Sr2SnS4 (Ama2), +2.4% biaxial strain parallel to (010) by MACE-MPA-0 (machine-learned potential) -> cell volume per atom 28.4 Å^3/atom; vs measured: unstrained Sr2SnS4 (Ama2): volume = 26.61 Å³/atom (diffraction)
Lu8O8STe3 (P4/mmm) by MACE-MPA-0 (machine-learned potential) -> cell volume per atom 17.1 Å^3/atom
body-centered cubic Nb, P = 4 GPa by EAM (force field) -> cell volume per atom 17.7 Å^3/atom; vs measured: Nb (Im-3m) at ambient pressure: volume = 18.56 Å³/atom (diffraction)
Pr3Mn9Ga2Ge3 (Pm) by GGA-PBE -> cell volume per atom 17.5 Å^3/atom
MgHgZnS3 (P3m1) by GGA-PBEsol -> cell volume per atom 22.3 Å^3/atom
Cd2BiAsS6 (P-31m), ordered P-31m structure with 33% unlike-atom pairs by GGA-PBE -> cell volume per atom 25.5 Å^3/atom
Cu3Au-type La3In, -1% biaxial strain parallel to (110) by MACE-MPA-0 (machine-learned potential) -> cell volume per atom 32.2 Å^3/atom; vs measured: unstrained La3In (Pm-3m): volume = 32.88 Å³/atom (diffraction)
LiCuMnF4 (Imma) by PBE+U -> cell volume per atom 12.4 Å^3/atom
SiO2 (P6222), at 4 GPa by BKS (force field) -> cell volume per atom 13.5 Å^3/atom; vs measured: SiO2 (P6222) at ambient pressure: volume = 13.23 Å³/atom (diffraction)
PbSnSSe (R3m), +0.8% biaxial strain parallel to (0001) by GGA-PBEsol -> cell volume per atom 26.1 Å^3/atom
Sr3ZrRuO7 (I4mm), P = 4 GPa by GGA-PBEsol (remark: doubtful: a missing or small moment may come from starting with too little spin, or none) -> cell volume per atom 13.4 Å^3/atom
Mg3S2Se (P3m1), P = 3 GPa by PET-MAD-S 1.6 (machine-learned potential) -> cell volume per atom 22.7 Å^3/atom
HfZrO4 (Pc) by MACE-MPA-0 (machine-learned potential) -> cell volume per atom 12.0 Å^3/atom
GaAl2 (I4/mmm), P = 4 GPa by PET-OMat-S (machine-learned potential) -> cell volume per atom 16.1 Å^3/atom
HfSn3O8 (P2/m) by PET-OMat-S (machine-learned potential) -> cell volume per atom 12.7 Å^3/atom
orthorhombic Ni2Si, +1.5% biaxial strain parallel to (001) by GGA-PBEsol -> cell volume per atom 10.8 Å^3/atom; vs measured: unstrained Ni2Si (Pnma): volume = 10.87 Å³/atom (diffraction)
Sn3S2Se (P-3m1), +0.5% axial strain in the [11-20] direction by GGA-PBEsol -> cell volume per atom 24.6 Å^3/atom
wurtzite CuI (P63mc), +1% uniaxial strain along [0001] by AM05 -> cell volume per atom 26.5 Å^3/atom; vs measured: unstrained CuI (P63mc): volume = 28.51 Å³/atom (diffraction)
Sr2RuNbO6 (P4/mmm) by SevenNet-0 (machine-learned potential) -> cell volume per atom 13.2 Å^3/atom
YScAlN3 (Amm2) by PET-OMat-S (machine-learned potential) -> cell volume per atom 12.1 Å^3/atom
V3B4 (Immm), +0.8% biaxial strain parallel to (001) by optB88-vdW -> cell volume per atom 8.7 Å^3/atom; vs measured: unstrained V3B4 (Immm): volume = 8.62 Å³/atom (295 K, diffraction)
Pb3SnSeTe3 (P4/mmm), -1% uniaxial strain along [110] by GGA-PBEsol -> cell volume per atom 31.1 Å^3/atom
GaAl2PAs2 (P3m1) by r2SCAN+rVV10 -> cell volume per atom 21.9 Å^3/atom
SnReSe4 (P-3m1) by rev-vdW-DF2 -> cell volume per atom 23.2 Å^3/atom